Calculated properties

formula & space group & system & measured & theory & remark & result \\
\hline
cubic magnesium peroxide & - & - & - & PBEsol & - & bulk modulus K 136 GPa \\
LuScAu2O6 & P2/m & constrained to the ScGaAu2O6 lattice & - & HSE06 & - & computed band gap 2.09 eV \\
Pb3CGe2 & I-4m2 & - & - & LDA & - & elastic tensor component C33 86.64 GPa; elastic tensor component C44 36.93 GPa; Poisson's ratio (Voigt–Reuss–Hill average) 0.291; longitudinal sound velocity vl (polycrystalline) 3.362 km s⁻¹; speed of sound (shear waves, polycrystal) 1.825 km s⁻¹; elastic Debye temperature θD 207.7 K \\
Fe5Pb & P-3m1 & - & - & HSE06 & - & DOS within ~0.2 eV of EF 0.270 states/eV per atom; spin polarisation in the vicinity of the Fermi level -11.14 %; G_VRH 47.01 GPa; Young's modulus (Voigt–Reuss–Hill average) 122.2 GPa; elastic tensor component C11 205.9 GPa; elastic tensor component C12 79.54 GPa \\
Zn4CuGaAs & P4/mmm & - & - & r²SCAN-L & - & mean atomic volume 16.2 Å³ per atom \\
PbSnSeS & Pmm2 & - & - & PET-OMat-S (machine-learned potential) & - & ΔHf -0.49 eV/atom \\
Zr4RuPd & P4/mmm & - & - & revTPSS & - & ΔHf -0.44 eV/atom \\
HfPtAu2 & P4/mmm & - & - & PBEsol & - & DOS within ~0.2 eV of EF 0.967 states/eV per atom; ⟨vF⟩ 3.035 10⁵ m/s \\
W4SeS3Te4 & Cm & - & - & HSE06+D3(BJ) & - & computed band gap 1.26 eV \\
TaCu3 & P4/mmm & - & - & vdW-DF-cx & - & DOS within ~0.4 eV of EF 1.361 states/eV per atom \\
PdSe2 (palladium diselenide) & P2_1/c & - & PdSe2 (orthorhombic puckered pentagonal layered, Pbca): highest zone-centre phonon 271.5 cm⁻¹ (300 K, Raman) & vdW-DF3-opt2 & without LO-TO splitting & highest Γ-point phonon frequency 242 cm-1 \\
Sc2S2BrI & Pmm2 & - & - & rVV10 & without LO-TO splitting & highest Γ-point phonon frequency 322 cm-1 \\
CaNbO3 & R-3c & - & - & PBEsol & - & DOS within ~0.4 eV of EF 0.327 states/eV per atom; highest zone-center phonon frequency of the computed cell 726.0 cm-1 \\
Ba4MgTe5 & I4/mmm & - & - & r2SCAN & - & mean atomic volume 41.1 Å³ per atom \\
Pb3Sn2S4Se & R3m & -1.6% equibiaxial strain in (0001) & - & PBEsol & - & lowest Γ-point phonon frequency excluding acoustic modes (imaginary reported as negative) 35.74 cm-1 \\
Rb2TiCl4Br2 & I4/m & constrained to the Rb2ZrCl4Br2 lattice & - & HSE06 & - & computed band gap 3.27 eV \\
MgYPdCu & F-43m & - & - & r2SCAN & - & mean atomic volume 18.6 Å³ per atom \\
clausthalite (lead selenide) & - & uniaxial [111] strain of -3.6% & unstrained PbSe (Fm-3m): zone-centre TO phonon 5.4 meV (far-infrared reflection) & N12 & without LO-TO splitting & highest Γ-point phonon frequency 43 cm-1 \\
YMn2Pb2 & I4/mmm & - & - & r²SCAN+SOC & not the ground state & DOS within ~0.2 eV of EF 0.372 states/eV per atom; highest spin moment of any atom 4.066 μB; maximum absolute local orbital moment 0.027 μB \\
LiYPdPb & F-43m & - & - & PBEsol & without LO-TO splitting & highest Γ-point phonon frequency 322 cm-1 \\
V8Pt & I4/mmm & - & - & PBEsol & - & lowest Γ-point phonon frequency excluding acoustic modes (imaginary reported as negative) 129.7 cm-1 \\
MgCaTe2 & P4/mmm & - & - & HSE06 & - & mean atomic volume 29.5 Å³ per atom \\
LaYTl2Te3S & Pm & - & - & PET-MAD-S 1.6 (machine-learned potential) & - & mean atomic volume 35.1 Å³ per atom \\
Cs2PbGeBr6 & R-3 & at 3 GPa & - & r2SCAN & doubtful & mean high-frequency relative permittivity 5.712; orientationally averaged refractive index in the long-wavelength limit 2.390 \\
RuNiCuGa & F-43m & - & - & optB88-vdW & - & DOS within ~0.2 eV of EF 1.070 states/eV per atom; ⟨vF⟩ 2.688 10⁵ m/s \\
Ag2TlPO4 & I-42m & - & - & mBJ & - & conduction-band effective mass 0.60 m0 \\
RbTlO2 & R-3m & - & - & PBEsol & - & lowest Γ-point phonon frequency excluding acoustic modes (imaginary reported as negative) 71.60 cm-1; Tr(κL)/3 at 300 K 4.007 W/mK; lattice thermal conductivity perpendicular to the c axis at 300 K 4.573 W/mK; κL along the c axis at 300 K 2.876 W/mK; isotopically pure lattice thermal conductivity κ_pure at 300 K, averaged over x, y and z 4.027 W/mK \\
Be2SbN3 & Cmc2_1 & - & - & PBEsol & - & orientationally averaged refractive index in the long-wavelength limit 2.538 \\
TaCu2Al & P4/mmm & - & - & PET-OMAD-S (machine-learned potential) & - & mean atomic volume 13.6 Å³ per atom \\
Sc2AlN3 & P-3m1 & +2.4% equibiaxial strain in (0001) & - & sX-LDA & - & computed lowest direct bandgap 2.827 eV \\
NaTlSe2 & P-6m2 & - & - & PBEsol & without LO-TO splitting & highest Γ-point phonon frequency 197 cm-1 \\
B20 CoSi & P213 & +3% uniaxial strain along [111] & - & WC & - & computed band gap 0.00 eV \\